As1 O4 Rb3 (Pnma, #62) by r2SCAN+rVV10 => ΔH_f -1.91 eV per atom [observed: As1 O4 Rb3 (phase not stated): formation enthalpy -1669 kJ/mol (single crystal, 298.15 K)]
Bi1 I1 O4 (Pca2_1, #29) by r2SCAN+rVV10 => atomic volume 14.7 Å^3/atom [observed: volume 14.96 Å³/atom (296 K, diffraction)]
Cu2 K1 S2 (C2/m, #12) by GGA-PBE => ρ_calc 3.82 g/cc, signed distance to the hull of all other phases (positive above) 20 meV/atom, energy of cohesion 3.36 eV per atom, DOS(E_F) 0.70 per eV per atom
ZnF2 (C2/m) by r2SCAN meta-GGA => ΔH_f -2.56 eV per atom [observed: ZnF2 (P42/mnm): formation enthalpy -764.4 kJ/mol (298 K, fluorine bomb calorimetry)]
H1 Nb2 Sn1 Ta1 (Ama2, #40) by r2SCAN meta-GGA => ρ_calc 10.50 g/cc, signed distance to the hull of all other phases (positive above) -7 meV/atom, energy of cohesion 5.54 eV per atom, DOS(E_F) 0.26 per eV per atom
Ba1 S4 Sb2 (Imm2, #44) by r2SCAN+rVV10 => atomic volume 27.0 Å^3/atom [observed: Ba1 S4 Sb2 (P21/c): volume 26.58 Å³/atom (diffraction)]
Be1 H6 Os1 Y1 (F-43m, #216) by GGA-PBEsol => computed band-gap energy 0.00 eV
Ba2AsCl (I41/amd) by r2SCAN+rVV10 => atomic volume 35.8 Å^3/atom
Ba1 Cl3 Ga3 S1 (Pm-3m, #221) by r2SCAN+D3 => ΔH_f -1.09 eV per atom
As2 Ba1 Ga2 (P2_1/c, #14) by HSE06 hybrid DFT => computed minimum direct band gap 1.83 eV
I1 Li1 Sn1 Te1 (Pmm2, #25) by r2SCAN+rVV10 => ΔH_f -0.78 eV per atom
In2 Mo1 Nb1 S4 (P-6m2, #187), wavelength: 633, thickness: 10 by r2SCAN, for the best-conducting or the mean polarisation => lowest plasmon energy for the most conductive or the average polarisation 1.85 eV
N3 Y1 Zr2 (I4/mmm, #139) by r2SCAN meta-GGA => atomic volume 12.8 Å^3/atom
La(CO3)(OH) (P212121) by r2SCAN+rVV10 => maximum zone-center phonon frequency without the nonanalytic correction 3586 cm-1, frequency of the most intense Raman mode in the 700–1400 cm⁻¹ range 1091 cm-1, Raman efficiency of the most intense line between 700 and 1400 cm⁻¹ 31.6 10⁻⁹ per cm and steradian, total Raman dS/dΩ (non-LO modes, 700–1400 cm⁻¹) 46.7 10⁻⁹ per cm and steradian, area of the dominant Raman band in the 700–1400 cm⁻¹ window normalised to the whole-spectrum area 8 %
Cs2TeS2 (Imm2) by r2SCAN+rVV10 => ΔH_f -1.01 eV per atom
CaPO3F (Cc) by r2SCAN meta-GGA => ΔH_f -3.04 eV per atom